Within DFT (r2SCAN), the (011) facet of orthorhombic Mn2RuSi3Ti3 (Amm2) (outermost layer Mn, subsurface Si) is found to have a workfunction of 4.22 eV.
The (110) facet of chalcopyrite zinc tin phosphide (outermost layer P, subsurface ZnSn, from the bulk band edges) was studied in hybrid DFT (HSE06), where its EA equals 3.91 eV. As measured, ZnSnP2 (chalcopyrite, I-42d) has an electron affinity of 4.25 eV.
A Nb-for-Mo substitution in wolframite-type magnesium molybdate was studied in r²SCAN with HSE06 band edges, where its unpaired electron count at charge +3 equals 0.00, its unpaired electron count at charge +1 equals 0.00, its unpaired electron count at charge 0 equals 1 and its unpaired electron count at charge -1 equals 0.00.
An Al-for-Sn substitution in cadmium tin phosphide chalcopyrite was studied in r²SCAN+rVV10 with HSE06 band edges, where its ε(0/1-) − E_v equals 0.03 eV and its E_c − ε(0/1-) equals 1.17 eV.
The (0001) facet of trigonal BaBi2O6 (P-31m) (outermost layer half a plane of Ba, subsurface 3 O) was studied in DFT (r2SCAN), where its surface energy per unit area equals 0.68 J/m2.
Within DFT (r2SCAN), a Mg–Fe defect pair (Mg_Ga–Fe_Ga) in wurtzite gallium nitride is found to have an E_bind for (Fe_Ga–Mg_Ga)[1-] from Fe_Ga[0] + Mg_Ga[1-] (energy cost of separating the pair) of 0.04 eV.
Within hybrid DFT (HSE06), a Zr–In defect pair (Zr_Hf–In_Hf) in monoclinic hafnium oxide (remark: shallow levels aren't counted) is found to have a maximum stable charge of 1 e and a lowest charge at which the defect is stable of -1 e.
Within r²SCAN+rVV10, rhombohedral Ga2I6Sn (R3) is found to have an exfoliation energy (E_exf) of 11.6 meV Å⁻², an exfoliation energy per atom of 60 meV/atom and a single-layer ionization energy (IE) of 6.16 eV.
Within hybrid DFT (HSE06), an Al-for-Zn substitution in monoclinic S2TeZn3 (Cc) (Wyckoff position 4a (0, 0.08, 0)) is found to have an ε(1+/0) − E_v of 2.55 eV and an E_c − ε(1+/0) of 0.03 eV.
A Gd-for-Zn substitution in orthorhombic BeO4Zn3 (Pmn21) (Wyckoff position 2a (0, 0.15, 0)) was studied in hybrid DFT (HSE06) (remark: 4f levels left out), where its ε(1+/0) − E_v equals 3.43 eV and its E_c − ε(1+/0) equals 0.06 eV.
A neutral missing Se atom in cubic ordered Mg0.125Zn0.875Se (F-43m) (16e site (0.13, 0.13, 0.13), under Se-rich conditions) was studied in DFT (r2SCAN), where its formation energy equals 3.81 eV.
Within DFT (r2SCAN), orthorhombic PtSn4 (Ccce) is found to have an atomic volume of 23.9 Å^3/atom. When it is measured, the volume is 23.39 Å³/atom (diffraction).
Cr on Mg's site in Mg2ZnN2 (I4/mmm) (in equilibrium with the phases into which the crystal would decompose) was studied in r²SCAN with HSE06 band edges (remark: further charges may be stable), where its formation energy at the VBM for charge state +4 equals 0.14 eV, its formation energy at the VBM for charge state +3 equals -0.57 eV and its formation energy at the VBM for charge state +2 equals -0.31 eV.
Within DFT (r2SCAN), the (100) facet of tetragonal Ge8Pd21 (I41/a) (outermost layer 0.5 Pd (out of PdGe), subsurface Ge) is found to have a workfunction of 4.63 eV.
Within DFT (r2SCAN), the (010) facet of orthorhombic InS4Sb (Imma) (outermost layer half a plane of SbS2, subsurface S, from the bulk band edges) is found to have an ionisation energy of 6.63 eV.
Within hybrid DFT (HSE06), the (11-20) facet of hexagonal AlAuS2 (P63/mmc) (outermost layer AlAuS2, subsurface AlAuS2, from the bulk band edges) is found to have an EA of 4.22 eV.
The (101) surface of V7Ge (I4/mmm) (ending in V over V, V, V, V, V and V) was studied in DFT (r2SCAN), where its workfunction equals 3.83 eV.
S vacancy in monoclinic Ga2S3 (Cc) (site 4a at 0.2 0.09 0.63) was studied in DD-RSH-CAM (remark: further charges may be stable), where its ε(2+/0) − E_v equals 0.98 eV, its E_c − ε(2+/0) equals 2.54 eV, its ε(0/2-) − E_v equals 2.95 eV and its E_c − ε(0/2-) equals 0.57 eV.
Fe on Ni's site in Ni2Sc2O7 (Fd-3m) was studied in r²SCAN with HSE06 band edges (remark: further charges may be stable), where its unpaired electron count at charge +1 equals 3 and its unpaired electron count at charge 0 equals 2.
Within hybrid DFT (HSE06), a Si-for-N substitution in alpha-germanium nitride (on the 6c site with fractional coordinates (0.0, 0.68, 0.04)) (remark: further charges may be stable) is found to have an ε(3+/1+) − E_v of 1.15 eV, an E_c − ε(3+/1+) of 2.64 eV, an ε(1+/0) − E_v of 2.12 eV, an E_c − ε(1+/0) of 1.68 eV, an ε(0/1-) − E_v of 2.21 eV and an E_c − ε(0/1-) of 1.58 eV.
Within r²SCAN+rVV10 with HSE06 band edges, a Co-for-Zn substitution in hexagonal zinc telluride (ZnTe) (P63mc) (2b site at fractional coordinates 1/3, 2/3, 0.12, optimal growth conditions for forming this defect) (remark: further charges may be stable) is found to have a formation energy at the VBM for charge state 0 of 0.37 eV and a formation energy at the VBM for charge state -1 of 1.75 eV.
Within r²SCAN+rVV10, the (20-1) facet of monoclinic ordered AgAlTe0.5Se1.5 (C2) (outermost layer Ag, subsurface Se, from the bulk band edges) is found to have an ionisation energy of 5.66 eV.
The (100) facet of orthorhombic Na5O5V (Pbcm) (outermost layer half a plane of Na2O2, subsurface 2 O) was studied in DFT (r2SCAN), where its surface energy per unit area equals 0.64 J/m2.
The (110) surface of MgGe2O5 (P-1) (ending in O over O, O and O, from the bulk band edges) was studied in hybrid DFT (HSE06), where its EA equals 4.18 eV.